DFT results

We ran PBEsol on the scandium indium chromium oxide ScIn2CrO6 (R3) and found that its maximum spin magnetic moment on a single atom is 2.503 μ_B. We ran PBEsol+SOC on the (100) surface of TiMnO4 (I-4m2) (5.6 Å film) and found that its maximum spin magnetic moment on a single atom is 2.667 μ_B and its maximum magnitude of the site-projected orbital moment is 0.024 μ_B. We ran HISS on a carbon-on-arsenic substitution in barium magnesium arsenide Ba2MgAs2 (Ibam) (substitution level 1/12) (remark: doubtful: differences from other cells or methods may come from unequal k-meshes, smearings or other settings) and found that its maximum spin magnetic moment on a single atom is 0.589 μ_B. We ran WC on a (001)-oriented surface of rock-salt GdBi (film thickness 15.7 Å) and found that its maximum spin magnetic moment on a single atom is 6.949 μ_B. When the cesium yttrium manganese bromide CsYMnBr6 (P312) is calculated with r2SCAN+rVV10, the maximum spin magnetic moment on a single atom is 4.609 μ_B. When FrVTe2 (C2/c) is calculated with r2SCAN+D3(BJ)-ATM, the maximum spin magnetic moment on a single atom is 2.099 μ_B. We ran BEEF-vdW on the manganese gallium oxide MnGa2O4 (C2/m) (remark: not the ground state) and found that its maximum spin magnetic moment on a single atom is 4.505 μ_B. In experiments on MnGa2O4 (spinel, Fd-3m), the ordered moment is 3.6 μB (for Mn, Mn2+ on tetrahedral A sites, neutron diffraction). We ran HSE06 on a (100)-oriented surface of lithium iron chloride LiFeCl4 (I-4) (film thickness 5.6 Å) and found that its maximum spin magnetic moment on a single atom is 3.860 μ_B. We ran PBE0-1/3 on NaLiMnI2Br2 (C2) and found that its maximum spin magnetic moment on a single atom is 4.564 μ_B. We ran PBEsol on a (11-20)-oriented surface of rubidium magnesium chromium bromide RbMgCrBr6 (P312) (film thickness 6.6 Å) and found that its maximum spin magnetic moment on a single atom is 2.768 μ_B. We ran vdW-DF-cx on MoOCl3 (C2) and found that its maximum spin magnetic moment on a single atom is 0.728 μ_B. When the vanadium cadmium bromide V2CdBr6 (C2/m) is calculated with r2SCAN+D3(BJ), the maximum spin magnetic moment on a single atom is 2.671 μ_B. We ran HSE12s on a (001) slab of Mo (thickness of about 8 Å, with substitution of the outermost Mo by Fe) and found that its maximum spin magnetic moment on a single atom is 3.560 μ_B. We ran TM on Mg4Zn11FeSe8Te8 (P3m1) and found that its maximum spin magnetic moment on a single atom is 3.265 μ_B. We ran r2SCAN+rVV10 on LiCoPO4 (C2/c) and found that its maximum spin magnetic moment on a single atom is 2.650 μ_B. As measured, LiCoPO4 (olivine, Pnma) has an ordered moment of 3.35 μB (for Co). We ran optB88-vdW on a (001)-oriented surface of NiSiO3 (C2/c) (film thickness 9.7 Å) and found that its maximum spin magnetic moment on a single atom is 1.639 μ_B.